According to PBE, Pb6SnSe7 (No. 139) has a computed min. direct gap of 0.179 eV.

According to PBE, LiYHf2O6 (P4/mmm) has a formation enthalpy of -3.1 eV atom⁻¹.

According to CHGNet 0.3.0 (machine-learned potential), Sr2ZrNbO6 (I4/m) (+2.4% biaxial strain in the (100) plane, other dimensions held) has a strain energy per atom of 12.49 meV atom⁻¹ and an avg. in-plane stress (+ = tension) of 5.683 GPa.

At the PBE level, BaCrSb2 (No. 139) shows an electronic DOS in a window of about ±0.2 eV centered on the Fermi energy of 0.756 states/eV per atom and a highest spin magnetic moment among all atomic sites of 3.277 μB.

At the RPBE level, Ru2CoAgAl4 (R-3m) (remark: doubtful: it includes the strain energy of another functional's geometry) shows a formation enthalpy of -0.4 eV atom⁻¹.

According to PBEsol, LaTiO3 (R-3c) has a lattice parameter a of 5.574 Å, a cell length c of 13.37 Å, a volumetric mass density of 6.503 g/cm^3 and an average nearest-neighbor distance ⟨dNN⟩ of 2.079 Å.

At the r2SCAN level, Zn2InAlO5 (No. 194) ((0001) in-plane biaxial strain of +2%) shows a computed min. direct gap of 2.153 eV.

At the PBEsol level, Pb3CdTe4 (No. 166) shows a C33 of 65.40 GPa, a C44 of 24.45 GPa, a Poisson's ratio (Hill) of 0.322, a polycrystalline longitudinal sound velocity of 3.001 km s⁻¹, a transverse elastic wave velocity in the polycrystal of 1.538 km s⁻¹ and a Debye temperature from elastic wave velocities of 162.1 K.

At the PBEsol level, 4H-SiC shows a computed min. direct gap of 3.235 eV. Measurements on SiC (3C, F-43m) find a smallest direct gap of 6.0 eV (298 K).

According to SevenNet-l3i5 (machine-learned potential), CrFeNi2 (Pmmm) (+0.8% biaxial strain in the (001) plane) has a mean atomic volume of 11 Å3/atom.

At the LDA level, Hf (No. 191) (remark: doubtful) shows a mean atomic volume of 21 Å3/atom. In experiments on Hf (P63/mmc), the volume is 22.38 Å³/atom (diffraction).

At the PET-MAD-S 1.6 (machine-learned potential) level, ZrTaTi2Si4 (Fmmm) shows a mean atomic volume of 16 Å3/atom.

At the mBJ level, MnNiTi2O6 (No. 146) (+3.38% shear deformation between [11-20] and [0001]) shows a highest spin magnetic moment among all atomic sites of 4.498 μB.

According to PBE, TiSnS4 (Imma) has a lattice parameter a of 6.982 Å, a unit-cell parameter b of 7.445 Å, a cell length c of 10.40 Å, a volumetric mass density of 3.623 g/cm^3 and an average nearest-neighbor distance ⟨dNN⟩ of 2.482 Å.

At the SevenNet-0 (machine-learned potential) level, NaBiTe2 (R-3m) shows a G_Hill of 13.12 GPa, an isotropic Young's modulus in the Voigt–Reuss–Hill (VRH) scheme of 33.81 GPa, a C11 of 45.48 GPa, a C12 of 15.48 GPa, a C13 of 19.21 GPa and a C33 of 41.23 GPa.

According to PBEsol, Ti6CN5 (C2/m) has an electronic DOS in a window of about ±0.4 eV centered on the Fermi energy of 0.388 states/eV per atom.